{"formula": "YBi15Ti12O48", "sg": "P1", "xc": "DFT-r2SCAN", "electron mass (along a) [m_e]": 0.89, "electron mass (along b) [m_e]": 0.97}
{"formula": "LiClO4·3H2O", "sg": "P63mc, No. 186", "xc": "r²SCAN+rVV10", "bulk over shear modulus": 1.82, "longitudinal sound speed [km/s]": 4.77, "transverse sound speed [km/s]": 2.69, "mean sound speed [km/s]": 2.99, "Debye temperature [K]": 433, "minimum lattice thermal conductivity [W/(m K)]": 1.3}
{"formula": "Cs2WCl2F4", "sg": "C2/m, No. 12", "xc": "r²SCAN+U+rVV10", "field gradient Vzz (Cl) [×10²¹ V/m²]": 12.4, "field gradient's asymmetry (Cl)": 0.07, "quadrupole coupling size (Cl) [MHz]": 24.6, "highest NQR line (Cl) [MHz]": 12.3, "field gradient Vzz (F) [×10²¹ V/m²]": 7.78, "field gradient's asymmetry (F)": 0.69}
{"formula": "RbF3", "sg": "P212121, No. 19", "xc": "DFT-r2SCAN", "electron mass (along a) [m_e]": 18, "electron mass (along b) [m_e]": 25}
{"formula": "Sr3Ir2O7", "sg": "P2/c, No. 13", "xc": "DFT-r2SCAN", "elastic constant (C11) [GPa]": 269, "elastic constant (C12) [GPa]": 109, "elastic constant (C13) [GPa]": 108, "elastic constant (C22) [GPa]": 202, "elastic constant (C23) [GPa]": 133, "elastic constant (C33) [GPa]": 211}
{"formula": "Na2RuO3", "sg": "C2/m, No. 12", "xc": "r²SCAN shifted to the HSE06 gap", "refractive index at 589 nm (nearly perpendicular to the ab plane)": 2.12, "refractive index at 589 nm (along b)": 2.84, "refractive index at 589 nm (at 7° from a)": 4.52}
{"formula": "C40 TaGe2", "lab value": "volume 15.79 Å³/atom (diffraction)", "xc": "DFT-r2SCAN", "volume [Å³/atom]": 16.0}
{"formula": "Sr2Cu4Ga3Ge", "sg": "P-4m2, No. 115", "xc": "DFT-r2SCAN", "width of hyperbolic range [eV]": 0.00, "mean interband ε2 from 800 to 2500 nm": 43}